crystal  symmetry  system  theory  result  experiment
SiO2  I-4, #82  -  PBE  density ρ 1.45 g/cm³; energy above the lowest-energy combination of other phases 101 meV per atom; atomisation energy per atom 6.29 eV/atom  SiO2 (phase not stated): density = 2.65 g/cm³ (crystalline), cohesive energy = 445.8 kcal/mol (atomization energy per formula unit)
RaSrHfO4  C2/m, #12  -  r²SCAN  calculated bandgap energy 4.1 eV  -
NaClO4·H2O  C2/c, #15  -  an optimally tuned hybrid  calculated bandgap energy 10.9 eV  -
YFe2Co2  I4/mmm  -  r²SCAN  density ρ 7.00 g/cm³; energy above the lowest-energy combination of other phases 137 meV per atom; atomisation energy per atom 4.62 eV/atom; density of states at the Fermi level 0.55 per eV per atom  -
YCr2Ge2  I4/mmm, #139  -  r²SCAN  cell volume per atom 18 Å³ per atom  -
HfBCl  P-3m1  -  r2SCAN+rVV10  density ρ 8.24 g/cm³; energy above the lowest-energy combination of other phases 64 meV per atom; atomisation energy per atom 6.26 eV/atom; density of states at the Fermi level 0.20 per eV per atom  -
Ti2Ga2Al3Ge  P-4m2, #115  -  r²SCAN  cell volume per atom 15 Å³ per atom  -
WC-type VN  -  -  the RPA on formation and cohesion (on PBEsol's orbitals)  formation energy in the random phase approximation -1.16 eV/atom; cohesive energy in the random-phase approximation 6.08 eV/atom  VN (Fm-3m): formation enthalpy = -217.2 kJ/mol (298 K); VN (NaCl type, Fm-3m): cohesive energy = 6.34 eV per atom
Sr2V2O5  P4/mmm, #123  -  r²SCAN  net magnetization 0.0 Bohr magnetons per atom  -
MgI2  Fd-3m, #227  -  HSE06 with spin-orbit coupling  calculated bandgap energy 3.8 eV  -
RaCrF4  I4/mcm, #140  -  r2SCAN+U  density ρ 5.42 g/cm³  -
HfCd  Pm-3m, #221  -  r²SCAN  bulk modulus K 111 GPa  -
NaAlSiS4  I222  -  HSEsol  cell volume per atom 23 Å³ per atom  -
Al2TeS2  I41md  -  r2SCAN+rVV10  density ρ 3.24 g/cm³; energy above the lowest-energy combination of other phases -8 meV per atom; atomisation energy per atom 4.25 eV/atom  -
TaRhAs  Pnma, #62  -  r²SCAN  net magnetization 0.0 Bohr magnetons per atom  -
Na8ZrO6  R-3, #148  -  a learned potential, on a structure that the potential relaxed and DFT didn't  equilibrium volume V0 from ML force field relaxation only (no DFT relaxation) 12.72 Å³ per atom; ΔEf with both energy and relaxation from an ML potential instead of DFT -1.940 eV/atom; ΔE_MLIP vs. competing phases (MLIP-relaxed, not DFT-relaxed) 57 meV per atom  -
Li2NiTiO4  Imma, #74  -  r²SCAN  largest atom-resolved magnetic moment 1.55 Bohr magnetons; Js 0.00 T; energy gain of the FM state over the most stable alternative spin configuration -198 meV per magnetic atom  -
TlAlO2  R32  -  r²SCAN  ΔHf -2.3 eV/atom  -
NaLiAl2Te4  I-4  -  HSEsol  cell volume per atom 31 Å³ per atom  -
PdPt2I6  P-1, #2  -  r2SCAN+rVV10  calculated bandgap energy 0.8 eV  -
KPt2S3  R-3m, #166  -  the RPA on the volume (on PBEsol's orbitals)  volume in the random-phase approximation 22.77 Å³ per atom  volume = 22.63 Å³/atom (diffraction)
BaAlSi  P-6m2  -  PBE  cell volume per atom 28 Å³ per atom  -
NaMn2O4  P2/m, #10  -  r2SCAN+U  cell volume per atom 12 Å³ per atom  -
tapiolite-(Mn) (MnTa2O6)  -  double counting: following, kelvin: 600  PBEsol+DMFT at 600 K, paramagnetic  paramagnetic bandgap Eg calculated with DMFT 2.8 eV; largest long-lived local moment along one axis in paramagnetic DMFT 4.8 Bohr magnetons; largest DMFT instantaneous on-site magnetic moment (z component) 4.83 Bohr magnetons  -
BaCu4As2  R-3m  -  r2SCAN+rVV10  net magnetization 0.0 Bohr magnetons per atom  -
Hf6IrPt2  I4/mmm  -  r²SCAN  density ρ 16.02 g/cm³; atomisation energy per atom 7.06 eV/atom; density of states at the Fermi level 0.55 per eV per atom  -
ZnB2S4  Pc, #7  -  r²SCAN  net magnetization 0.0 Bohr magnetons per atom  -
AgCuS  Cmcm, #63  -  r²SCAN  cell volume per atom 18 Å³ per atom  volume = 18.00 Å³/atom (diffraction)
Ba2OsO5  P4/mmm, #123  -  r²SCAN  cell volume per atom 17 Å³ per atom  -
CrB  Cmcm  -  PBE  G 223 GPa; elastic modulus 536 GPa  -
hexagonal Na3P  P63/mmc, #194  -  r²SCAN  cell volume per atom 23 Å³ per atom  volume = 23.32 Å³/atom (165 K, diffraction)
CoCl2  I-42d, #122  -  r2SCAN+rVV10  largest atom-resolved magnetic moment 2.44 Bohr magnetons; Js 0.00 T; energy gain of the FM state over the most stable alternative spin configuration -33 meV per magnetic atom  CoCl2 (rhombohedral, R-3m): ordered moment = 3.1 μB (for Co, neutron diffraction)